Computed values

Crystal & Symmetry & Theory & Volume [Å³/atom] & experiment \\
\hline
AuCu3-type TmPt$_{3}$ & - & DFT (r2SCAN) & 16.7 & volume = 16.48 Å³/atom (diffraction) \\
PbTaSe$_{2}$ & P$\bar{6}$m2 & rVV10 & 25.5 & volume = 23.96 Å³/atom (diffraction) \\
europium monoxide (EuO) & Fm$\bar{3}$m & optB88-vdW & 16.0 & volume = 17.01 Å³/atom (diffraction) \\
orthorhombic aluminum tungstate & - & revPBE & 16.4 & - \\
BaAg2SnS4 & I222 & HSE06+D3 & 23.8 & volume = 24.78 Å³/atom (diffraction) \\
foordite (tin niobate) & - & RPBE & 13.9 & volume = 12.87 Å³/atom (diffraction) \\
TiS3 & P21/m & PBE+D3 & 17.8 & volume = 18.12 Å³/atom (293 K, diffraction) \\
lutetium monosilicide (LuSi) & Cmcm & OFR2 & 19.6 & - \\
Ag2CrO4 & Pnma & rVV10 & 14.1 & volume = 13.99 Å³/atom (diffraction) \\
kagome iron germanide & - & DFT (LDA) & 13.4 & FeGe (P213): volume = 12.89 Å³/atom (diffraction) \\
calcium zinc oxysulfide (CaZnOS) & P6$_{3}$mc & MS2 & 17.2 & - \\
Ba$_{6}$Al$_{4}$(B$_{6}$O$_{13}$)(B$_{6}$O$_{14}$)(BO$_{3}$)$_{2}$ & P$\bar{1}$ & BLYP & 13.4 & volume = 12.44 Å³/atom (290 K, diffraction) \\
YNiSi$_{3}$ & Cmmm & vdW-DF3-opt2 & 16.2 & YNiSi3 (Amm2): volume = 16.59 Å³/atom (diffraction) \\
MgCr2O4 & Cmcm & hybrid DFT (HSE06) & 9.3 & MgCr2O4 (Fd-3m): volume = 10.33 Å³/atom (diffraction) \\
Dy4GaSbS9 & Aea2 & AM05 & 21.2 & volume = 21.73 Å³/atom (293 K, diffraction) \\
diiron phosphide (Fe$_{2}$P) & P$\bar{6}$2m & HSE06+D3 & 12.0 & volume = 11.46 Å³/atom (diffraction) \\
chalcopyrite cadmium germanium arsenide & - & optB88-vdW & 26.1 & - \\
iron disilicide (FeSi$_{2}$) & Cmce & DFT (PBE) & 12.5 & volume = 12.54 Å³/atom (diffraction) \\
GaV4S8 & F-43m & HSE06+D3 & 17.3 & volume = 17.34 Å³/atom (diffraction) \\
nickel tantalate (NiTa$_{2}$O$_{6}$) & P4$_{2}$/mnm & DFT (PBEsol) & 11.2 & volume = 11.33 Å³/atom (diffraction) \\
cubic Laves phase NdIr$_{2}$ & - & rVV10 & 19.6 & volume = 18.33 Å³/atom (diffraction) \\
natisite-type Li$_{2}$TiGeO$_{5}$ & - & r2SCANh & 10.7 & - \\
B3 beryllium selenide & - & DFT (r2SCAN) & 17.2 & - \\
MgAl2O4 spinel & Fd-3m & r2SCAN, at 300 K with vibrations & 9.5 & volume = 9.42 Å³/atom (diffraction) \\